First-principles data

At the hybrid DFT (HSE06) level, CaF6Ir in Fm-3m, no. 225 shows a calculated least direct gap of 1.99 eV.
According to hybrid DFT (HSE06), Rb6InP3 in P1 has a calculated least direct gap of 1.38 eV and a calculated band gap with spin-orbit coupling of 1.34 eV.
According to hybrid DFT (HSE06), Cl2N2O4PdRb2 in Cmce, no. 64 has a calculated least direct gap of 3.29 eV and a calculated band gap with spin-orbit coupling of 3.19 eV.
According to DFT (r2SCAN), NaNbO3 in Pnma has a calculated least direct gap of 2.52 eV. When NaNbO3 (Pbcm) is measured, the smallest direct gap is 4.45 eV (295 K, spectroscopic ellipsometry).
According to hybrid DFT (HSE06), Ag2(BF4)F2 in Pmc21 has a calculated least direct gap of 0.10 eV.
According to DFT (r2SCAN), Na2ScReO6 in R-3 has a calculated least direct gap of 1.98 eV and a calculated band gap with spin-orbit coupling of 1.92 eV.
According to hybrid DFT (HSE06), K6SnI8 in Fm-3m has a calculated least direct gap of 3.77 eV, a calculated band gap with spin-orbit coupling of 3.52 eV and a calculated least direct gap with spin-orbit coupling of 3.62 eV.
According to hybrid DFT (HSE06), BaGd2O4 in Pnma, no. 62 has a calculated least direct gap of 4.68 eV.
According to hybrid DFT (HSE06), BaBiNbO6 in P-31c, no. 163 has a calculated least direct gap of 2.90 eV, a calculated band gap with spin-orbit coupling of 2.87 eV and a calculated least direct gap with spin-orbit coupling of 2.90 eV.
According to GW (G0W0@r2SCAN), B1 PbSe has a calculated least direct gap of 0.87 eV, a quasiparticle weight at valence top of 0.76, a quasiparticle weight at conduction bottom of 0.78, a calculated band gap with spin-orbit coupling of 0.32 eV and a calculated least direct gap with spin-orbit coupling of 0.32 eV. As measured, it has a smallest direct gap of 0.29 eV (rocksalt, 300 K, direct) and a band gap of 0.27 eV (approximate).
At the hybrid DFT (HSE06) level, O5SrTeZn in C2/c, no. 15 shows a calculated least direct gap of 3.66 eV, a calculated band gap with spin-orbit coupling of 3.66 eV and a calculated least direct gap with spin-orbit coupling of 3.66 eV.
At the hybrid DFT (HSE06) level, H6LiNa2Rh in P-3m1, no. 164 shows a calculated least direct gap of 4.21 eV and a calculated band gap with spin-orbit coupling of 3.90 eV.